Calculated properties

C$_{3}$H$_{3}$N$_{7}$S$_{3}$ (P$\bar{1}$, triclinic)
functional: r²SCAN+rVV10
V/N: 13 A^3/atom

Zr6C (P-31m)
functional: hybrid DFT (HSE06)
DOS near E$_{F}$ (about ±0.2 eV): 0.501 states/eV per atom
Hill shear modulus: 64.70 GPa
Hill-averaged Young's modulus: 161.6 GPa
second-order elastic constant C$_{11}$: 195.5 GPa
second-order elastic constant C$_{12}$: 62.80 GPa
second-order elastic constant C$_{13}$: 61.28 GPa

Na$_{4}$Co$_{3}$IrTe$_{8}$ (R$\bar{3}$m, rhombohedral)
functional: r²SCAN+rVV10
DOS near E$_{F}$ (about ±0.4 eV): 0.286 states/eV per atom

In$_{5}$N$_{2}$Sb$_{3}$ (Imm2, orthorhombic), uniaxial strain ε = +0.8% along [010]
functional: DFT (r2SCAN)
longest N bond length in the first coordination shell: 2.252 Å
average transverse strain: -0.315 %

NiCl$_{3}$ (R$\bar{3}$, rhombohedral)
functional: LDA+U
largest local magnetic moment (spin contribution): 1.194 Bohr magnetons

Fe2Pt (C2/m), at 9 GPa
functional: DFT (PBEsol)
DOS near E$_{F}$ (about ±0.2 eV): 0.892 states/eV per atom
degree of spin polarisation around E$_{F}$: -23.41 %
largest local magnetic moment (spin contribution): 2.747 Bohr magnetons

Li$_{2}$Ba$_{2}$BiSb (Imma, orthorhombic), -1% biaxial strain parallel to (001)
functional: hybrid DFT (HSE06)
V/N: 31 A^3/atom

cubic BaFeO$_{3}$, uniaxial strain ε = +2.4% along [001]
functional: DFT (PBEsol)
V/N: 12 A^3/atom
expt.: unstrained BaFeO3 (R3m): volume = 13.08 Å³/atom (293 K, diffraction)

CsGaCl$_{3}$ (Pm$\bar{3}$m, cubic)
functional: DFT (PBEsol)
lowest zone-center optical phonon frequency (negative if imaginary): 60.57 cm-1

C$_{3}$H$_{7}$NO$_{2}$ (P$\bar{1}$, triclinic)
functional: rVV10
ΔH$_{f}$: -0.5 eV per atom
expt.: formation enthalpy = -517.1 kJ/mol

Gd$_{4}$BiSbS$_{4}$ (P4/mmm, tetragonal)
functional: DFT (PBEsol)
magnetization M: 2.8 Bohr magnetons per atom

CuSnBi (R$\bar{3}$m, rhombohedral)
functional: HSE06+D3(BJ)
DOS near E$_{F}$ (about ±0.2 eV): 0.306 states/eV per atom

ordered InTe$_{0.5}$Se$_{0.5}$ (P$\bar{6}$m2, hexagonal)
functional: evGW0@r²SCAN
calculated VBM–CBM gap: 0.9 eV

C10H6O2 (P-1)
functional: HSE06+D3
calculated lowest direct bandgap: 3.832 eV

AlB2-type PuB$_{2}$, uniaxial strain ε = +3% along [0001]
functional: DFT (r2SCAN)
remark: not the ground state
DOS near E$_{F}$ (about ±0.2 eV): 1.023 states/eV per atom
mean Fermi velocity ⟨v$_{F}$⟩: 2.367 10⁵ m/s
degree of spin polarisation around E$_{F}$: 52.92 %
largest local magnetic moment (spin contribution): 4.213 Bohr magnetons
strain-induced change in total energy: 9.002 meV per atom
stress along the uniaxial loading direction (positive for tension): 8.056 GPa

TaNb2Cr2N5 (Imm2)
functional: DFT (r2SCAN)
remark: doubtful: it includes the strain energy of another functional's geometry
ΔH$_{f}$: -1.0 eV per atom

Hf$_{8}$V (I4/mmm, tetragonal)
functional: MACE-MPA-0 (machine-learned potential)
lowest zone-center optical phonon frequency (negative if imaginary): -54.18 cm-1

Ba$_{3}$FeSb$_{2}$O$_{6}$ (P$\bar{3}$m1, trigonal)
functional: rMS-RPBEl
remark: doubtful: it includes the strain energy of another functional's geometry
ΔH$_{f}$: -1.7 eV per atom

NiAuCu$_{3}$In (P$\bar{6}$m2, hexagonal)
functional: DFT (PBEsol)
DOS near E$_{F}$ (about ±0.2 eV): 0.386 states/eV per atom

BaYRe$_{4}$P$_{4}$ (P4/mmm, tetragonal), under an applied pressure of 3 GPa
functional: DFT (r2SCAN)
unit-cell edge length a: 4.100 Å
unit cell dimension c: 10.78 Å
mass per unit volume: 10.04 g/cc
nearest-neighbor distance averaged over all atoms: 2.535 Å
Re-site bond length averaged over the 4 nearest neighbours: 2.352 Å

SmS$_{2}$ (P2$_{1}$/c, monoclinic)
functional: rVV10
V/N: 22 A^3/atom

orthorhombic Bi$_{2}$Se$_{3}$ (Pnma, orthorhombic)
functional: evGW0@r²SCAN
calculated lowest direct bandgap: 1.462 eV
expt.: Bi2Se3 (trigonal layered, R-3m): band gap = 0.2 eV (optical measurement)

Mo$_{2}$IrCo$_{5}$ (Amm2, orthorhombic)
functional: mBEEF
V/N: 12 A^3/atom

1T-NbTe2 (P-3m1), -1.6% uniaxial strain along [11-20]
functional: HISS
calculated VBM–CBM gap: 0.0 eV
expt.: unstrained NbTe2 (C2/m): band gap = 0 eV (a metal, no gap)